{"compound": "W7Ta", "space_group": "Im-3m, cubic", "method": "r2SCAN", "computed energy gap [eV]": 0.00}
{"compound": "GaLiCs2As2", "space_group": "Pmma, orthorhombic", "method": "HSE06+D3", "computed energy gap [eV]": 0.32}
{"compound": "KTlZn2B2O6", "space_group": "P-1, triclinic", "method": "HSE06", "computed energy gap [eV]": 4.26}
{"compound": "sodium bismuth sulfide", "space_group": "C2/c, monoclinic", "experimental value": "NaBiS2 (alloy, Fm-3m): band gap = 1.4 eV (nanostructure, optical absorption)", "method": "r²SCAN+rVV10", "computed energy gap [eV]": 1.02}
{"compound": "MoY7Si8O28", "space_group": "P1, triclinic", "method": "HSE06", "computed energy gap [eV]": 4.14}
{"compound": "Zn6Ga5SbSe16", "space_group": "P-4", "method": "HSE06", "computed energy gap [eV]": 0.81}
{"compound": "Pd7Zn6SrF42", "space_group": "R-3, rhombohedral", "method": "r²SCAN0", "computed energy gap [eV]": 5.23}
{"compound": "NiMgGd2O6", "space_group": "P2_1/c, monoclinic", "method": "HSE06", "computed energy gap [eV]": 2.99}